Pb3Ge2SeTe4 in R3m
functional: DFT (LDA)
theoretical band gap: 0.32 eV

In5AlAs2Sb4 in P3m1, +1% biaxial strain in the (0001) plane
functional: MACE-MPA-0 (machine-learned potential)
energy relative to the unstrained cell: 1.807 meV/atom
mean in-plane stress, positive in tension: 0.875 GPa

C2 Hf3 in R-3m
functional: DFT-r2SCAN
energy of formation: -0.94 eV per atom

C15b MgCu4Sn
functional: OFR2
theoretical band gap: 0.00 eV

Ca2MgTeO6 in C2/m
functional: DFT-HSE06
mean distance from the Ca site to its 12 nearest neighbours: 2.764 Å

Bi1 O8 Sb1 V2 in P2
functional: DFT-HSE06
remark: doubtful
hole mass (harmonic mean over directions): 1.512 m_e

Ga1 Ir2 Zr1 in P4/mmm
functional: LAK
remark: doubtful
mean Fermi velocity: 6.217 10⁵ m/s

Cs1 Li1 Mn1 Te2 in I-4m2, +0.8% biaxial strain in the (001) plane
functional: DFT-r2SCAN
remark: not the ground state
net moment: 1.00 μB per atom

Ca1 In2 O6 Sn1 in R3
functional: HISS
theoretical band gap: 4.31 eV

ordered Cd0.5Zn0.5Sn0.5Ge0.5O2 in Pm, +3% shear strain between [010] and [001]
functional: DFT-HSE06
theoretical smallest direct gap: 2.117 eV
energy relative to the unstrained cell: 0.713 meV/atom
shear stress: 0.517 GPa

As1 Cl5 Fr2 in I4mm, +1.5% biaxial strain in the (001) plane
functional: DFT-PBEsol
volume: 35.9 Å³ per atom

ordered In0.5Al0.5Sb in P3m1, -2.25% biaxial strain in the (0001) plane, other dimensions held
functional: r²SCAN0
theoretical band gap: 1.97 eV

Li2 Mg1 S1 Se3 Si1 in P1
functional: PET-OMAD-S (machine-learned potential)
shear modulus (Hill average): 14.05 GPa
Young's modulus (Hill average): 37.34 GPa
Poisson's ratio (Hill average): 0.329
longitudinal speed of sound in a polycrystal: 4.218 km/s
transverse speed of sound in a polycrystal: 2.130 km/s
elastic Debye temperature: 252.0 K

beta′-MoO3 in P21/c, +2% biaxial strain in the (001) plane, other dimensions held
functional: DFT-PBEsol
remark: without LO-TO splitting
top optical phonon: 1016 cm⁻¹
expt.: unstrained MoO3 (α, orthorhombic, Pnma): highest zone-centre phonon = 995 cm⁻¹ (powder, Raman-active modes only, Raman scattering)

B2 Ca1 Pt6 in P6/mmm
functional: DFT-r2SCAN
volume: 16.3 Å³ per atom

Al2 As4 Sr3 in C2/c, at 1 GPa
functional: HSEsol
theoretical band gap: 1.71 eV

Pt3 Sc2 Ti1 in Immm
functional: DFT-PBEsol
lowest optical phonon at the zone centre (negative if imaginary): 69.69 cm⁻¹

FeB-type hafnium monosilicide
functional: r²SCAN+SOC
volume: 16.9 Å³ per atom
expt.: volume = 16.97 Å³/atom (diffraction)

CdGdPtGe2 in I-4m2
functional: DFT-PBEsol
volume: 19.2 Å³ per atom

Sc4Se4TeS in C2/m
functional: DFT-r2SCAN
mean distance from Te to its 4 nearest neighbours: 2.829 Å
mean distance from S to its 4 nearest neighbours: 2.670 Å

Li4Mg2Cd2Bi3Sb in Fmm2
functional: PET-MAD-S 1.6 (machine-learned potential)
shear modulus (Hill average): 23.47 GPa
Young's modulus (Hill average): 58.17 GPa
highest zone-centre vibration of the computed cell: 306.5 cm⁻¹
energy of mixing from Li2MgCdBi2 and Li2MgCdSb2 in the P-4m2 structure: -0.165 meV/atom
Poisson's ratio (Hill average): 0.239
longitudinal speed of sound in a polycrystal: 3.496 km/s

Nb1 Si2 Ti1 in Pmc2_1
functional: optB86b-vdW
density of states within about 0.2 eV of the Fermi level: 0.571 states/eV per atom

Ni1 Pt1 in R-3m, +1% biaxial strain in the (11-20) plane
functional: GAM
density of states within about 0.2 eV of the Fermi level: 1.670 states/eV per atom
mean Fermi velocity: 2.929 10⁵ m/s
spin polarisation near the Fermi level: -77.02 %
largest spin moment on one atom: 0.867 μB
energy relative to the unstrained cell: 2.828 meV/atom
mean in-plane stress, positive in tension: 3.557 GPa
expt.: unstrained Ni0.5Pt0.5 (alloy, Fm-3m): ordered moment = 0.28 μB (for Ni, magnetic diffuse neutron scattering)

α-SrSiO3 in C2/c, -1.6% biaxial strain in the (100) plane
functional: rigid-ion Morse (force field)
volume: 15.1 Å³ per atom
expt.: unstrained SrSiO3 (C2/c): volume = 14.87 Å³/atom (293 K, diffraction)

Ba1 Ga1 Pt4 in F-43m
functional: DFT-PBEsol
energy of formation: -0.47 eV per atom

Br1 Ga1 Se1 in P2_1/m
functional: HSE06+D3
volume: 30.2 Å³ per atom

Cr1 Ni8 V1 in P4/m, +2.4% biaxial strain in the (001) plane
functional: DFT-HSE06
volume: 10.7 Å³ per atom

Au3 Cu4 In1 Sn4 in I-42m
functional: DFT-PBEsol
energy of formation: -0.03 eV per atom

KReCl6 in R-3
functional: PET-OMat-S (machine-learned potential)
remark: doubtful: it relaxed to a cell whose proportions differ from the given one's by over 8%
bulk modulus: 6 GPa

Al3 Au1 Cu1 Ni1 Zr3 in P-6
functional: EAM (force field)
remark: without LO-TO splitting
top optical phonon: 316 cm⁻¹

Ca2NI in P63/mmc, +3% biaxial strain in the (10-10) plane
functional: mBEEF
energy relative to the unstrained cell: 12.70 meV/atom
mean in-plane stress, positive in tension: 2.763 GPa

ordered In0.8Ga0.2As in I-4
functional: MACE-MPA-0 (machine-learned potential)
remark: without LO-TO splitting
top optical phonon: 229 cm⁻¹
expt.: In0.8Ga0.2As (alloy, F-43m): highest zone-centre phonon = 250 cm⁻¹ (far-infrared reflectivity)